Simulation summary

| compound | space group | system | functional | remark | maximum zone-center phonon frequency (no LO-TO splitting) [cm^-1] | measured |
|---|---|---|---|---|---|---|
| α-TiNBr | Pmmn | - | PET-OMAD-S+D3(BJ) (machine-learned potential) | without LO-TO splitting | 642 | - |
| CuPt-ordered In2AsSb | R3m | - | WC | without LO-TO splitting | 210 | - |
| ordered GaP0.5As0.5 | R3m, rhombohedral | lattice fixed to that of In2PAs | GFN1-xTB (tight binding) | without LO-TO splitting | 235 | - |
| BiAs | R3m, rhombohedral | lattice fixed to that of BiSb | rVV10 | without LO-TO splitting | 140 | - |
| In2Al2BN5 | R3m, rhombohedral | - | PET-MAD-S 1.6 (machine-learned potential) | without LO-TO splitting | 1185 | - |
| ordered Sc0.25Ga0.25Al0.5N | Cm, monoclinic | - | DFT (PBEsol) | without LO-TO splitting | 706 | - |
| MgW | Cmmm | +1.5% biaxial strain in the (001) plane | DFT (LDA) | without LO-TO splitting | 293 | - |
| CdAs2O6 | P-31m, trigonal | - | PET-OMat-S (machine-learned potential) | without LO-TO splitting | 705 | - |
| Zr2TiSiO8 | I-4m2, tetragonal | - | rigid-ion Morse (force field) | without LO-TO splitting | 1026 | - |
| SrAu2 | P6/mmm, hexagonal | biaxially strained by -1% in the (0001) plane | DFT (PBE) | without LO-TO splitting | 123 | - |
| KSnPBr2 | P-6m2 | - | PW91 | without LO-TO splitting | 290 | - |
| ordered HfS1.5Se0.5 | - | atomically thin sheet, +3% in-plane uniaxial strain perpendicular to the shortest lattice vector | DFT (r2SCAN) | without LO-TO splitting | 321 | - |
| GeSi3 | R3m | +2.4% biaxial strain in the (0001) plane | MACE-MPA-0 (machine-learned potential) | without LO-TO splitting | 389 | Si0.75Ge0.25 (diamond-type random alloy, Fd-3m): highest zone-centre phonon 502 cm⁻¹ (film, 300 K, Raman scattering) |
| Bi2YAlO6 | P4/mmm | - | CHGNet 0.3.0 (machine-learned potential) | without LO-TO splitting | 807 | - |
| ordered CuIn0.5Al0.5O2 | C2/m, monoclinic | biaxially strained by +1% in the (001) plane | DFT (PBEsol) | without LO-TO splitting | 688 | - |
| AlOCl | Pmmn, orthorhombic | -1% uniaxial strain parallel to [100] | r²SCAN+rVV10 | without LO-TO splitting | 823 | - |
| LaYTa2O8 | C2, monoclinic | - | SevenNet-l3i5 (machine-learned potential) | without LO-TO splitting | 783 | - |
| ScAl3O6 | R3 | - | DFT (r2SCAN) | without LO-TO splitting | 732 | - |
| LaB2 | P6/mmm, hexagonal | +3% (11-20) biaxial strain, out-of-plane dimension fixed | DFT (PBEsol) | without LO-TO splitting | 578 | - |
| RbLuSe2 | R-3m | +6.75% shear strain between [11-20] and [1-100] | revPBE+D3 | without LO-TO splitting | 181 | - |
| ordered MgTe0.25Se0.75 | P-43m, cubic | - | PET-OMAD-S (machine-learned potential) | without LO-TO splitting | 302 | - |
| AlB2-type ScB2 | P6/mmm, hexagonal | +2% uniaxial strain parallel to [11-20] | DFT (r2SCAN) | without LO-TO splitting | 781 | - |
| Si3N4 | Fd-3m, cubic | lattice fixed to that of Ge3N4 | DFT (PBE) | without LO-TO splitting | 706 | unstrained Si3N4 (P63/m): highest zone-centre phonon 1047 cm⁻¹ (Raman) |
| In3PSb2 | I-4m2, tetragonal | - | MACE-MPA-0 (machine-learned potential) | without LO-TO splitting | 274 | - |